Computed values

1. orthorhombic CGe<sub>2</sub>Sn<sub>5</sub> (Pmm2): r²SCAN softest optical mode frequency at q = 0 (negative if unstable) -44.23 1/cm
2. RuIr3 (P-6m2): WC DOS within ~0.2 eV of E<sub>F</sub> 1.051 states/eV per atom, ⟨v<sub>F</sub>⟩ 5.000 10⁵ m/s
3. Si7C (Pmm2), -1.6% uniaxial strain along [100]: r²SCAN mean atomic volume 17.1 Å³/atom
4. LiTaPtZn (F-43m): PET-OMat-S (machine-learned potential) softest optical mode frequency at q = 0 (negative if unstable) 155.3 1/cm
5. rhombohedral As<sub>2</sub>Ga<sub>3</sub>InP<sub>2</sub> (R3m), +2.25% shear, axes [0001] and [1-100]: GFN1-xTB (tight binding) strain energy 1.022 meV per atom, shearing stress 0.621 GPa
6. cubic GaN, under biaxial strain of -0.8% in the (001) plane: PBEsol on HSE06 bands + SOC directionally averaged electron mobility at 300 K 2078 cm²/(V s), average in-plane electron mobility at 300 K (strain plane) 2078 cm²/(V s), μ<sub>e</sub> at 300 K (⊥ strained plane) 2080 cm²/(V s), 300 K hole mobility μ<sub>p</sub>, avg. over crystal directions 118.2 cm²/(V s), μ<sub>p</sub> (∥ strained plane, avg., 300 K) 125.3 cm²/(V s), hole mobility μ<sub>⊥</sub> at 300 K (perpendicular to the strain plane) 104.1 cm²/(V s) [observed: GaN (zincblende, F-43m): hole mobility = 350 cm²/(V s) (300 K, p-type, acceptor concentration 1e13 cm-3); unstrained GaN (β, F-43m): electron mobility = 760 cm²/(V s) (300 K)]
7. rhombohedral Al<sub>2</sub>B<sub>2</sub>P<sub>3</sub>Sb (R3m): r²SCAN+SOC mean atomic volume 17.8 Å³/atom
8. tetragonal AlFeRh<sub>2</sub> (P4/mmm): HSEsol softest optical mode frequency at q = 0 (negative if unstable) 157.2 1/cm
9. BaCdSe2 (P63/mmc): SCAN mean atomic volume 28.8 Å³/atom
10. CdHgMn2Te4 (P3m1): PBEsol+SOC (remark: not the ground state) net magnetization 1.25 μ_B/atom
11. tetragonal HfS<sub>4</sub>Sr<sub>2</sub> (I4/mmm): PBEsol softest optical mode frequency at q = 0 (negative if unstable) -68.25 1/cm
12. MgLaCuP2 (P3m1): OFR2 electron effective mass m* 0.51 m_0
13. rhombohedral BrF<sub>6</sub>Rb (R-3m), under biaxial strain of +3% in the (10-10) plane: WC (remark: without LO-TO splitting) maximum zone-center phonon frequency (no LO-TO splitting) 533 1/cm [observed: unstrained BrF6Rb (R-3): highest zone-centre phonon = 564 cm⁻¹ (powder, Raman spectroscopy at room temperature)]
14. hexagonal AuCoO<sub>2</sub> (P6<sub>3</sub>/mmc): HSE06 calculated minimum direct energy gap 2.335 eV
15. MoAg2Cu (I4/mmm), on the lattice of MoRh2Cu: r²SCAN-L DOS within ~0.2 eV of E<sub>F</sub> 0.924 states/eV per atom, ⟨v<sub>F</sub>⟩ 2.351 10⁵ m/s
16. tetragonal Co<sub>4</sub>FeGe<sub>3</sub> (P4/mmm): HSE12s (remark: doubtful) mean atomic volume 14.4 Å³/atom